[PBE0@PBE] monoclinic Y₄AsO₄Cl (P2/m, No. 10), [010] axis strained uniaxially by -0.5%: computed lowest direct band-gap energy E_dir = 2.656 eV
[PBE] monoclinic ScInN₂ (C2/m, No. 12), applied [001]–[010] shear of +2.25%: computed lowest direct band-gap energy E_dir = 1.488 eV
[SCAN] B1 sodium fluoride: computed lowest direct band-gap energy E_dir = 7.052 eV [lab value: band gap = 11.5 eV]
[HSE06@PBE] tetragonal WMoO₆ (P4mm, No. 99): computed lowest direct band-gap energy E_dir = 1.815 eV